Simulation summary

AgIn3P2Te2 (space group P-4m2)
functional: r2SCAN+rVV10
volume: 29.2 Å³/atom

Sr<sub>2</sub>CaO<sub>3</sub> (space group Fddd)
functional: DFT (r2SCAN)
volume: 16.0 Å³/atom

ZrVCl6 (space group P-31m)
functional: r2SCAN+D4
volume: 26.4 Å³/atom

manganese(II) aluminate spinel (space group Fd-3m)
functional: SCAN
volume: 9.8 Å³/atom

BeSeO<sub>4</sub> (beryllium selenate) (space group I-4)
functional: DFT (r2SCAN)
volume: 12.9 Å³/atom

ZrFe<sub>3</sub>Ge<sub>2</sub> (space group P6<sub>3</sub>/mmc)
functional: DFT (r2SCAN)
volume: 14.6 Å³/atom

FeTi<sub>2</sub>O<sub>2</sub>(PO<sub>4</sub>)<sub>2</sub> (space group P2<sub>1</sub>/c)
functional: r2SCAN+U
volume: 11.7 Å³/atom

Ti<sub>3</sub>PdO (space group I4/mcm)
functional: DFT (r2SCAN)
volume: 13.7 Å³/atom

Al<sub>5</sub>P<sub>3</sub>Se<sub>3</sub> (space group Pmm2)
functional: r2SCAN+rVV10
volume: 22.3 Å³/atom

SrCu<sub>2</sub>Cd<sub>2</sub> (space group C2/m)
functional: DFT (r2SCAN)
volume: 21.9 Å³/atom

sulvanite Cu<sub>3</sub>NbTe<sub>4</sub> (space group P-43m)
functional: r2SCAN+rVV10
volume: 25.8 Å³/atom

Ag<sub>8</sub>Se (space group Cmmm)
functional: DFT (r2SCAN)
volume: 18.7 Å³/atom

CoBe (space group Pm-3m)
functional: DFT (r2SCAN)
volume: 8.5 Å³/atom
lab value: volume = 8.85 Å³/atom (diffraction)

ScCrTeO<sub>6</sub> (space group P-31c)
functional: hybrid DFT (HSE06)
volume: 11.1 Å³/atom

RbLiPbO<sub>3</sub> (space group Cmcm)
functional: r2SCAN+rVV10
volume: 15.4 Å³/atom

K<sub>2</sub>NaMnF<sub>6</sub> (space group I4/mmm)
functional: r2SCAN+U
volume: 14.2 Å³/atom

Fe<sub>6</sub>Zn<sub>5</sub> (space group C2/m)
functional: DFT (r2SCAN)
volume: 13.0 Å³/atom

AgMgGaTe<sub>3</sub> (space group Cm)
functional: DFT (r2SCAN)
volume: 31.8 Å³/atom

Na<sub>3</sub>Fe(CO<sub>3</sub>)(PO<sub>4</sub>) (sodium iron carbonate phosphate) (space group P2<sub>1</sub>/m)
functional: r2SCAN+U
volume: 11.6 Å³/atom
lab value: volume = 11.75 Å³/atom (300 K, diffraction)

LiCaGe2 (space group Pnma)
functional: DFT (r2SCAN)
volume: 20.9 Å³/atom
lab value: volume = 21.35 Å³/atom (diffraction)

Pt<sub>5</sub>AlP (space group P4/mmm)
functional: DFT (r2SCAN)
volume: 14.9 Å³/atom

BaSrO2 (space group Fd-3m)
functional: DFT (r2SCAN)
volume: 19.2 Å³/atom

Li<sub>5</sub>Fe<sub>3</sub>O<sub>8</sub> (space group Cmc2<sub>1</sub>)
functional: r2SCAN+U
volume: 8.7 Å³/atom

CoTeO<sub>3</sub> (cobalt(II) tellurite) (space group Pbca)
functional: DFT (r2SCAN)
volume: 14.2 Å³/atom